Computed values

BEEF-vdW run on Sc4AsSe4 (space group I4/m), (001) surface, 5.4 Å film finished: DOS within ~0.2 eV of EF = 0.609 states/eV per atom
PET-OMat-S (machine-learned potential) run on triclinic MgCd4S3Se2 (space group P1), neutral Se-on-S antisite defect (next to 1 Cd and 3 Mg), 30-site supercell, all Δμ = 0 relative to the elemental phases finished: formation energy E_f = 0.17 eV
DFT (PBEsol) run on monoclinic Cd4S3Se (space group C2/m), (010) facet, 5.8 Å thick finished: DOS within ~0.2 eV of EF = 0.349 states/eV per atom
HSE06 hybrid DFT run on monoclinic Tl2PbHfSe4 (space group C2/c), neutral Pb-on-Tl antisite defect, 32-atom supercell (remark: doubtful: a hybrid seldom loses a moment, so this one has probably kept a false state from its start) finished: calculated widest band gap in the vicinity of the Fermi level = 0.837 eV, calculated HOMO-LUMO energy gap ΔEHL = 0.000 eV, net μ_spin per cell = 0.000 μ_B, largest local spin magnetic moment μ_spin = 0.000 μ_B
PET-MAD-S 1.6+D3(BJ) (machine-learned potential) run on monoclinic Mo3S3SeTe2 (space group Cm) (remark: without LO-TO splitting) finished: highest Γ-point phonon frequency = 401 cm-1
DFT (PBEsol) run on Fe3GaAl (space group R-3m) finished: calculated band-gap energy = 0.00 eV
rVV10 run on monoclinic In3Ga5Se4S4 (space group Pm), 2D sheet, 1L finished: calculated direct band gap = 1.582 eV
PBEsol+D3 run on monoclinic MgSn3Zn2O6 (space group Cm), neutral Sn vacancy (site 1 of 3), 24-site supercell, all Δμ = 0 relative to the elemental phases (remark: doubtful: it includes the strain energy of another functional's geometry) finished: formation energy E_f = 5.56 eV
r2SCAN meta-GGA run on CuGaSiO4 (space group I212121), neutral Cu vacancy, 28-atom cell finished: avg. 1NN radial relaxation around the defect (+ outward, − inward) = 0.053 Å, largest host-atom relaxation distance = 0.257 Å
PBEsol+DMFT run on tetragonal K3MnH5 (space group I4/mcm), neutral K vacancy (10-fold site), 36-atom supercell (remark: not the ground state) finished: largest screened d-shell local moment in the paramagnetic phase = 4.688 μ_B, maximum equal-time d-shell moment = 4.723 μ_B
DFT (PBEsol) run on tetragonal Sr4CaS5 (space group I4/mmm), (100) facet, 6.3 Å thick finished: electron affinity = 2.47 eV
DFT (PBEsol) run on triclinic BeCd3Zn2Te6 (space group P1), neutral Zn vacancy (site 2 of 2), 24-site supercell, all Δμ = 0 relative to the elemental phases finished: formation energy E_f = 2.17 eV
HSE03 run on Ba2Ag4Sn3Ge (space group P-4m2) finished: DOS within ~0.4 eV of EF = 0.433 states/eV per atom
r2SCAN+SOC run on trigonal CaPt3B (space group P-31m), neutral Ca vacancy (14-fold site), 30-atom supercell finished: DOS within ~0.4 eV of EF = 0.272 states/eV per atom
r2SCAN+rVV10 run on YPd5Si (space group P4/mmm), Cu substituting for Pd (12-fold site), 1 in 20 finished: ΔE_sub = 1.21 eV
rev-vdW-DF2 run on orthorhombic Ba2SrPd4Bi3 (space group C222), Pb at the Bi position (5-fold site), 1 out of 9 finished: DOS within ~0.4 eV of EF = 0.499 states/eV per atom
PET-MAD-S 1.6 (machine-learned potential) run on cubic NiAu7 (space group Fm-3m), Ag at the Au position (next to 10 Au and 2 Ni), 1 out of 28 finished: ΔE_sub = -0.03 eV
r2SCAN meta-GGA run on monoclinic Ba3Pt7Ga2 (space group C2/m), Al at the Pt position (6-fold site), 1 out of 21 finished: DOS within ~0.4 eV of EF = 0.355 states/eV per atom
HISS run on MnRh2Ga (space group Fm-3m), (110) surface, 4.2 Å film (remark: doubtful) finished: total magnetic moment per atom = 1.32 Bohr magnetons per atom
MS-PBEl run on A15 Mo3Al finished: DOS within ~0.4 eV of EF = 0.429 states/eV per atom
rVV10 run on 4H-NbSe2 (space group P-6m2), Na substituting for Nb (site 1 of 3), 1 in 16 (remark: doubtful: the cells may differ in a second way, such as a distortion that only some of them made, so their differences needn't come from the stated change) finished: ΔE_sub = 2.43 eV
r2SCAN meta-GGA run on hexagonal MnGe (space group P6/mmm) finished: DOS within ~0.2 eV of EF = 0.312 states/eV per atom, spin polarization ratio near the Fermi energy = -28.06 %, largest local spin magnetic moment μ_spin = 2.471 μ_B [experiment: MnGe (B20 cubic, P213): ordered moment 1.83 μB (for Mn, 10 K, neutron powder diffraction)]
r2SCAN meta-GGA run on URuGa (space group P31m), neutral Ru vacancy (next to 3 Ga and 6 U), 27-atom cell finished: DOS within ~0.4 eV of EF = 1.087 states/eV per atom, spin polarization ratio near the Fermi energy = 25.86 %, largest local spin magnetic moment μ_spin = 1.749 μ_B
DFT-LDA run on FeCoPd2 (space group I4/mmm), (100) surface, 5.6 Å film finished: total magnetic moment per atom = 1.43 Bohr magnetons per atom